Benchmark for C5H5NBrCl (P-1)

Volume. Calculations give 12.76 Å³/atom with r2SCAN+D4. Experiment gives 13.22 Å³/atom (295 K, diffraction) and 12.59 Å³/atom (295 K, diffraction).